Calculations on the (11-20) facet of ZnCdSe2 (space group #156) (film 8.3 angstroms in thickness) with DFT-PBE yield a conduction band minimum below the vacuum level of 4.00 eV.
With DFT-PBE, we obtain for Pb substituting for Al (site 1 of 3) in InAlN2 (space group Cm) (1 in 9) a calculated largest gap near E_F of 0.641 eV and a calculated energy gap between occupied and unoccupied states of 0.000 eV. Experiment gives Al0.5In0.5N (alloy, wurtzite, P63mc) an optical gap of 2.56 eV (film, sputtered on sapphire, degenerate n-type 10^20-10^21 cm-3, Burstein-Moss shifted).
Calculations on Al incorporated on the Zn sublattice in LiNbO3-type TiZnO3 (space group #161) (with 25% aluminum) with PBE+U yield a total spin magnetic moment of the cell of 1 μB and a maximum spin magnetic moment on a single atom of 0.629 μB.
Calculations on Sb incorporated on the Te sublattice (site 2 of 3) in Mo2STe3 (space group #156) (1 out of 12) with rev-vdW-DF2 yield a substitution energy E_sub of 1.06 eV.
Calculations on a sheet of PbI2 (space group P63mc) (4 layers) with HSE06@PBE yield a calculated lowest direct band-gap energy E_dir of 2.896 eV. As measured, bulk PbI2 (4-layer polytype, P63mc) has a band gap of 2.54 eV (1.5 K).
With DFT-PBEsol, we obtain for the (11-20) surface of GeSiCSn (space group R3m) (7.5 Å film) a conduction band minimum below the vacuum level of 4.43 eV.
Calculations on MgO with MACE-MPA-0 (machine-learned potential) yield a volume per atom of 9.6 Å3/atom. As measured, it has a volume of 9.34 Å³/atom (296 K, diffraction).
With HSE06@PBE, we obtain for a film with its surfaces parallel to the (11-20) planes of GaInN2 (~8 Å thick, indexed on the ordered crystal's axes) a calculated lowest direct band-gap energy E_dir of 1.779 eV.
With PW91, we obtain for Hf4AgZnAl2Ga4 (space group P-1) (remark: doubtful: it includes the strain energy of another functional's geometry) an energy relative to the composition-weighted average of Hf4AgZnAl6 and Hf4AgZnGa6 in their C2/m forms of -11.52 meV/atom.
Calculations on the (110) facet of AlAs (film 10.1 angstroms in thickness) with DFT-PBE yield a VBM depth below vacuum of 5.32 eV. As measured, AlAs (F-43m) has an ionisation energy of 6 eV.
Calculations on As substituting for S (next to 3 Sb and 3 Sn) in a sheet of SnBiSbS4 (1 in 16) with DFT-PBEsol yield a work function Φ of 5.73 eV.
With DFT-PBEsol, we obtain for Na3S2O (space group #143) a static ε_r of 7.5.
Calculations on the (11-20) facet of wurtzite CdSe (space group #186) (film 10.8 angstroms in thickness) with HSE06@PBE yield a calculated E_gap of 2.19 eV. In the lab, bulk CdSe (P63mc) shows a band gap of 1.7 eV (300 K).
Calculations on the (100) facet of orthorhombic ZnSiN2 (film 13.1 angstroms in thickness) with DFT-PBE (remark: doubtful: it includes the strain energy of another functional's geometry) yield a surface energy of 1.89 J/m².
With revPBE, we obtain for the (100) surface of ZrHfO4 (space group I-4m2) (4.0 Å film) a conduction band minimum below the vacuum level of 2.61 eV.
Calculations on the (11-20) facet of Ga3As2Sb (space group #156) (film 8.2 angstroms in thickness) with DFT-PBE yield a conduction band minimum below the vacuum level of 3.92 eV.
Calculations on a film with its surfaces parallel to the (110) planes of CdS (approx. thickness 10 Å, Se instead of the outermost S) with DFT-PBEsol yield an average distance from each atom to its closest neighbor of 2.510 angstrom, a geometric thickness (center to center of the outermost atoms) of 8.925 angstrom and a distance from a substituted site to the nearest host atom in the film of 2.555 angstrom.
With DFT-PBE, we obtain for a neutral P-on-Al antisite defect (next to 3 As and 1 P) in Al2PAs (space group #160) (cell size N_atoms = 28) a calculated largest gap near E_F of 1.133 eV and a calculated energy gap between occupied and unoccupied states of 0.100 eV.
With DFT-PBEsol, we obtain for Al5PtCuNi2Ir (space group #8) a volume per atom of 13.9 Å3/atom.
Calculations on a two-dimensional crystal of Janus SnSSe (N = 5 layers) with r2SCAN+rVV10 yield a cleaving energy of 0.29 J/m².
Calculations on the (010) facet of cotunnite (PbCl2) (space group #62) (film 9.0 angstroms in thickness) with DFT-PBE (remark: doubtful: it includes the strain energy of another functional's geometry) yield a surface energy of 0.03 J/m².
Calculations on Th8Cd3Cu (space group P422) with DFT-r2SCAN (remark: doubtful: the k-mesh, or the interpolation on it, may be too coarse) yield a cell parameter a of 7.838 angstrom and a c lattice constant of 5.603 angstrom.
With DFT-PBEsol, we obtain for Ru2SrAs2 (space group #139) a cell parameter a of 4.170 angstrom, a c lattice constant of 10.99 angstrom, a mass per unit volume of 7.638 g cm⁻³, an average distance from each atom to its closest neighbor of 2.596 angstrom and a minimum interatomic distance of 2.414 angstrom. Experimentally, it has a = 4.171, c = 11.184 Å (ThCr2Si2-type tetragonal, powder XRD).
Calculations on Zn4MgCd3S5Se3 (space group #8) with DFT-PBE yield an average distance between Zn and its 4 nearest neighbours of 2.434 angstrom and an average distance between Mg and its 4 nearest neighbours of 2.505 angstrom.